Calculated properties

We ran r2SCAN+D3(BJ)-ATM on SiS2 in No. 154 (at 4.5 GPa) and found that its lowest Γ-point phonon frequency excluding acoustic modes (imaginary reported as negative) is 84.29 cm⁻¹, its ⟨ε_∞⟩ is 5.978, its isotropically averaged refractive index n(λ → ∞) is 2.445 and its birefringence (n_e − n_o) is 0.135.
When CaMgS2 in No. 123 is calculated with PET-OMat-S (machine-learned potential) (remark: without LO-TO splitting), the highest optical phonon frequency at Γ is 311 cm⁻¹.
We ran HSE03 on Au2In2CuSb in R3m and found that its calculated bandgap is 0.00 eV.
When Ga3AlSb3As in Pm is calculated with HSE06, the calculated E_g^dir is 0.249 eV.
When TaW2Mo2C5 in No. 156 is calculated with MACE-MPA-0 (machine-learned potential), the lowest Γ-point phonon frequency excluding acoustic modes (imaginary reported as negative) is 65.88 cm⁻¹.
We ran PBEsol on ordered Ge0.25Si0.75 in No. 115 (at 2 GPa) and found that its calculated bandgap is 0.21 eV.
We ran HSE06 on LaCoPoO6 in No. 149 (remark: without LO-TO splitting) and found that its highest optical phonon frequency at Γ is 679 cm⁻¹.
When Sn3SSe5 (alloy, P-3m1) is measured, the optical gap is 1.41 eV (300 K, piezoreflectance). When Sn3SSe5 in No. 156 is calculated with HSE06+D3(BJ), the calculated E_g^dir is 1.592 eV, the harmonic average of the effective mass of holes over crystal directions is 0.681 m₀, the G_H is 24.83 GPa, the aggregate Young's modulus Y (VRH) is 61.91 GPa, the C11 is 124.2 GPa and the C12 is 33.69 GPa.
We ran rVV10 on Ta3V3Se4 in No. 38 and found that its mean atomic volume is 18.7 Å3/atom.
We ran HSE06 on CdHgZn2S4 in No. 160 (-4.5% uniaxial strain along [11-20], other dimensions held) and found that its calculated E_g^dir is 1.599 eV, its strain-induced change in total energy is 14.87 meV per atom and its uniaxial normal stress (compression negative) is -4.745 GPa.
We ran mBEEF on ScZrCoZn in No. 99 (+1.5% shear strain between [001] and [100]) and found that its net spin moment is 0.19 μB per atom.
When In2PAs in P3m1 (-1.2% biaxial strain in the (0001) plane) is calculated with HSEsol, the calculated bandgap is 0.74 eV.